Simulation summary

Co3TeO6 (space group R3) | r²SCAN+U | crystal density 6.15 g/cc
monoclinic TiMnI5 (space group C2/m) | r²SCANh | r²SCANh bandgap Eg 1.85 eV | offset of the lowest direct bandgap above the fundamental bandgap with the r2SCANh hybrid functional 0.00 eV
rhombohedral Rb2ZnSe2O6 (space group R-3m) | r²SCAN+rVV10 | enthalpy of formation -1.48 eV atom⁻¹
monoclinic Ni2SrBaO4 (space group C2/m) | hybrid DFT (HSE06) | HSE06 band gap 1.09 eV
monoclinic BiGdF6 (space group P2_1/m) | DFT (r2SCAN) | enthalpy of formation -3.51 eV atom⁻¹
tetragonal Ni2Ti (space group I4/mmm) | a learned potential, on a structure that the potential relaxed and DFT didn't | volume of the MLFF-optimized structure without DFT optimization 12.31 A^3/atom | MLIP formation energy (MLIP-relaxed structure, no DFT relaxation) -0.352 eV atom⁻¹ | energy relative to competing phases from a machine-learning potential, on a geometry optimized with the potential but not with DFT 55 meV/atom
hexagonal YLiSe2 (space group P6_3mc) | r²SCAN+rVV10 | enthalpy of formation -1.93 eV atom⁻¹
orthorhombic VK2AsO5 (space group Pmc2_1) | DFT (r2SCAN) | average volume per atom 16.6 A^3/atom
orthorhombic ScHoO2Br2 (space group Pmma) | r²SCAN+rVV10 (remark: 4f moments left out) | net magnetic moment μ 0.00 Bohr magnetons per atom
hexagonal Mn2AsF (space group P-6m2) | DFT (r2SCAN) | enthalpy of formation -0.93 eV atom⁻¹
hexagonal CuMn3Y2 (space group P6_3/mmc) | r²SCAN+rVV10 | maximum local magnetic moment 3.75 μ_B | net magnetization 0.36 T | spin polarization ratio at the Fermi energy (absolute value) 1 % | ferromagnetic stabilization energy relative to the lowest competing magnetic order -98.8 meV per magnetic atom
trigonal ThPbF6 (space group P31c) | r²SCAN+rVV10 | crystal density 7.17 g/cc | cohesive energy (E_coh) 5.57 eV atom⁻¹
rhombohedral MnNiO2 (space group R-3m) | DFT (r2SCAN) | crystal density 6.18 g/cc | E_compound − E_competing phases 74 meV/atom | cohesive energy (E_coh) 4.93 eV atom⁻¹
tetragonal CrSrF4 (space group I4/mcm) | PBE+U (remark: without LO-TO splitting) | highest phonon wavenumber at q = 0 (without LO–TO splitting) 448 cm-1
monoclinic Na2GeIrO6 (space group P2_1/c) | DFT (r2SCAN) | computed minimum direct energy gap 0.62 eV
monoclinic MgHo4S7 (space group Cm) | hybrid DFT (HSE06) | enthalpy of formation -2.17 eV atom⁻¹
NdSbTe (space group I4/mmm) | DFT-PBE | average volume per atom 30.3 A^3/atom
Ca2CuO3 (space group Immm) | HSE06+D3 | average volume per atom 12.0 A^3/atom [expt.: volume 12.56 Å³/atom (diffraction)]
ZrFe4Ga4Al4 (space group I4/mmm) | DFT (r2SCAN) | average volume per atom 14.1 A^3/atom
monoclinic MnCrAs2 (space group P2_1/m) | DFT-PBE | net magnetic moment μ 0.00 Bohr magnetons per atom
cubic CrCuK2F6 (space group Fm-3m) | r²SCAN+U | crystal density 3.76 g/cc | E_compound − E_competing phases 46 meV/atom
K2CuFeO4 (space group R-3m) | r²SCAN+U | average volume per atom 12.2 A^3/atom
Ta3W5Ni2 (space group P4mm) | DFT-PBE | net magnetic moment μ 0.00 Bohr magnetons per atom
hexagonal potassium iodide (space group P6_3/mmc), nonmagnetic calculation | DFT (r2SCAN) | average volume per atom 44.7 A^3/atom [expt.: KI (Fm-3m): volume 44.09 Å³/atom (diffraction)]
tetragonal CrCsO2 (space group I-42d) | DFT (r2SCAN) | crystal density 4.97 g/cc | E_compound − E_competing phases 141 meV/atom | cohesive energy (E_coh) 4.35 eV atom⁻¹ | DOS at EF 0.21 per eV per atom
orthorhombic Te2SO7 (space group Pmn2_1) | r²SCAN+rVV10 | crystal density 4.65 g/cc | E_compound − E_competing phases -45 meV/atom | cohesive energy (E_coh) 4.07 eV atom⁻¹ [expt.: density 4.61 g/cm³ (calculated from X-ray cell)]
orthorhombic H2SeO3 (space group P2_12_12_1) | r²SCAN+D4 | enthalpy of formation -0.91 eV atom⁻¹ [expt.: formation enthalpy -524.46 kJ/mol, or -0.90594 eV/atom (298 K)]
orthorhombic RuOCl2 (space group Immm) | r²SCAN+rVV10 | computed minimum direct energy gap 0.85 eV
SiH4 (space group P21/c) | r²SCAN+D3 | net magnetic moment μ 0.00 Bohr magnetons per atom
orthorhombic RhCo2Cl6 (space group Pnnm), transition: Néel | DFT (r2SCAN) | magnetic disordering energy 21 meV per spin | retention of local moment size upon spin disordering 101 % | pressure change on spin disordering 0.1 GPa
tetragonal NbAg2LiSe4 (space group P-42m) | hybrid DFT (HSE06) | computed band-gap energy 1.95 eV
triclinic ZnGdI5 (space group P-1) | r²SCAN+rVV10 (remark: the magnetic order is undecided) | maximum local magnetic moment 7.00 μ_B | net magnetization 0.00 T | ferromagnetic stabilization energy relative to the lowest competing magnetic order 0.0 meV per magnetic atom